| Formula | Symmetry | System | Method | Remark | Result | experiment |
|---|---|---|---|---|---|---|
| In6P3As2Sb | P3m1 | - | MACE-MPA-0+D3(BJ) (machine-learned potential) | - | bulk modulus 60 GPa | - |
| trigonal ordered MnTe0.5Se0.5 | #156 | magnetic ordering: ferromagnetic | TPSS | - | largest spin moment on one atom 4.410 μB | - |
| CaTaFe4 | F-43m | - | r2SCAN meta-GGA | - | magnetic moment 1.14 μB/atom | - |
| rhombohedral ordered Zr0.5Ti0.5Ge | #166 | - | GGA-PBE | - | lattice constant a 3.815 Å; lattice constant c 18.10 Å; density 6.208 g/cm³; mean distance to the nearest neighbour 2.641 Å; shortest distance from Ti to its first shell of neighbours 2.610 Å; longest distance from Ti to its first shell of neighbours 2.610 Å | - |
| CaC2-type barium peroxide | - | - | MACE-MPA-0 (machine-learned potential) | - | elastic constant C44 32.04 GPa; Poisson's ratio (Hill average) 0.298; longitudinal speed of sound in a polycrystal 5.026 km/s; transverse speed of sound in a polycrystal 2.697 km/s; elastic Debye temperature 345.9 K | - |
| trigonal calcium magnesium antimonide CaMg2Sb2 | #164 | uniaxial [1-100] strain of +2.4%, laterally clamped | GGA-PBE | - | hole mass (harmonic mean over directions) 0.204 m_e; energy relative to the unstrained cell 3.870 meV/atom; uniaxial stress, positive in tension 1.775 GPa | - |
| GeYSbSe4 | - | sheet | HSE06@PBE | - | electron affinity 4.39 eV | - |
| orthorhombic zirconium vanadium tantalum silicide ZrV2TaSi8 | #21 | - | PET-OMat-S (machine-learned potential) | - | lowest optical phonon at the zone centre (negative if imaginary) 109.7 cm⁻¹ | - |
| rhombohedral lanthanum silver oxide LaAgO2 | #166 | pressurized to 10 GPa | HSE06@PBE | - | calculated smallest direct gap 4.284 eV | - |
| PdRuSi | Amm2 | - | GGA-PBE | doubtful: it includes the strain energy of another functional's geometry | formation energy -0.41 eV/atom | - |
| rhombohedral ordered Si0.5Sn0.5 | #160 | - | GFN1-xTB (tight binding) | - | volume 27.5 Å³/atom | - |
| thortveitite (scandium disilicate) | #12 | +2% biaxial strain parallel to (001) | rigid-ion Morse (force field) | - | energy relative to the unstrained cell 6.381 meV/atom; mean in-plane stress, positive in tension 4.251 GPa | - |
| monoclinic ordered PdGe0.5Si0.5 | #4 | - | GGA-PBEsol | - | formation energy -0.43 eV/atom | - |
| orthorhombic NaBiS2 (sodium bismuth sulfide) | #43 | - | GGA-PBEsol | - | lattice constant a 7.973 Å; lattice constant b 11.61 Å; lattice constant c 7.977 Å; density 5.329 g/cm³; mean distance to the nearest neighbour 2.740 Å | - |
| TiW4 | Fmmm | - | GGA-PBE | - | density of states within about 0.2 eV of the Fermi level 0.670 states/eV per atom | - |
| cotunnite (PbCl2) | Pnma | +1.6% uniaxial strain along [100] | GGA-PBEsol | - | energy relative to the unstrained cell 0.613 meV/atom; uniaxial stress, positive in tension 0.476 GPa | - |
| monoclinic magnesium zinc oxide Mg2ZnO3 | #12 | +1.5% biaxial strain parallel to (001) | rigid-ion Morse (force field) | - | volume 9.6 Å³/atom | - |
| tetragonal GeO (germanium(II) oxide) | #129 | - | r²SCAN+rVV10 | - | lowest optical phonon at the zone centre (negative if imaginary) 128.6 cm⁻¹ | - |
| perovskite KZnF3 | Pm-3m | - | PET-OMat-S (machine-learned potential) | - | shear modulus (Hill average) 32.42 GPa; Young's modulus (Hill average) 84.35 GPa; elastic constant C11 118.0 GPa; elastic constant C12 46.91 GPa; elastic constant C44 30.48 GPa; Poisson's ratio (Hill average) 0.301 | shear modulus 39.2 GPa (Voigt average of measured elastic constants), C11 134.5 GPa, C12 52.7 GPa, C44 38.1 GPa, Poisson's ratio 0.289 (perovskite, 295 K, Hill average of measured single-crystal constants, ultrasonic pulse) |
| MgAu2SiS4 | - | free-standing 2D crystal | HSE06@PBE | - | calculated band gap 2.82 eV | - |
| KSbS2 | R-3m | - | GGA-PBE | - | volume 26.6 Å³/atom | - |
| CuAlTe2 | P3m1 | +1% biaxial strain in the (0001) plane, other dimensions held | DFT-LDA | - | energy relative to the unstrained cell 2.123 meV/atom; mean in-plane stress, positive in tension 1.348 GPa | - |
| MoSeTe | P-6m2 | +2.25% biaxial strain in the (0001) plane | HSE06 hybrid DFT | - | calculated band gap 0.65 eV | - |
| KCuVN2 | P-4m2 | -0.5% biaxial strain in the (001) plane | r2SCAN meta-GGA | doubtful | spin polarisation near the Fermi level 94.10 %; largest spin moment on one atom 1.105 μB | - |